Computed values

With DFT (PBEsol), we obtain for Nb7Co6 [R-3m] a volume of 13.8 Å³ per atom.
With SevenNet-0 (machine-learned potential), we obtain for Co2NiPtCu4 [P4mm] a formation energy of 0.04 eV per atom.
Calculations on Zn2MgBr6 [P-3m1] with PET-OMAD-S (machine-learned potential) yield a volume of 27.6 Å³ per atom.
Calculations on YbCrMnBi2 [P3m1] (biaxial ε∥ = +3%, (0001) plane) with DFT (PBE) yield a strain normal to the (0001) plane of -2.920 %.
With DFT (r2SCAN), we obtain for Sr2ZnBi2 [Ibam] (+2.4% [001] uniaxial strain) a longest distance from Bi to its first shell of neighbours of 2.839 Å and a mean transverse strain of -0.479 %.
Calculations on ordered InP0.5Sb0.5 [P3m1] with SevenNet-l3i5 (machine-learned potential) yield a bulk modulus of 43 GPa.
With PBE0@PBE, we obtain for B2 CsCl (biaxial ε∥ = -1%, (111) plane) a calculated smallest direct gap of 7.404 eV. Experimentally, unstrained CsCl (Pm-3m) has a band gap of 8.1 eV.
Calculations on MnCoPdNi [Pmm2] (+2.25% (100) biaxial strain, out-of-plane dimension fixed) with DFT (PBEsol) yield a net magnetic moment of 1.58 μB per atom.
Calculations on ordered Nb0.4Ta0.6C [R3m] with DFT (PBEsol) yield a formation energy of -0.08 eV per atom.
Calculations on NiAs-type VS with DFT (PBEsol) yield a volume of 12.8 Å³ per atom. In the lab, it shows a volume of 14.21 Å³/atom (diffraction).
Calculations on ordered Mg0.4Zn0.6O [R3m] (-3% [0001] uniaxial strain) with DFT (PBE) yield a hole mass (harmonic mean over directions) of 0.818 m_e, an energy relative to the unstrained cell of 6.379 meV/atom and a uniaxial stress, positive in tension of -5.056 GPa.
Calculations on ordered MgSn0.5Si0.5N2 [I-4] (biaxial ε∥ = -2%, (001) plane) with PET-OMAD-S (machine-learned potential) yield a volume of 12.1 Å³ per atom.
With PET-OMat-S (machine-learned potential), we obtain for MgCu2GeTe4 [I-4] a shear modulus (Hill average) of 18.47 GPa, a Young's modulus (Hill average) of 48.74 GPa, an elastic constant C11 of 60.99 GPa, an elastic constant C12 of 36.93 GPa, an elastic constant C13 of 37.24 GPa and an elastic constant C33 of 60.59 GPa.
Calculations on Ti5NbO10 [Amm2] with DFT (LDA) (remark: doubtful: it includes the strain energy of another functional's geometry) yield a formation energy of -3.24 eV per atom.
With DFT (PBE), we obtain for Mn2CoNiSb2 [R3m] (biaxial ε∥ = +1.6%, (11-20) plane) a volume of 17.0 Å³ per atom.
Calculations on Na6Mn7O14 [R-3] with DFT (r2SCAN) yield a largest spin moment on one atom of 3.780 μB.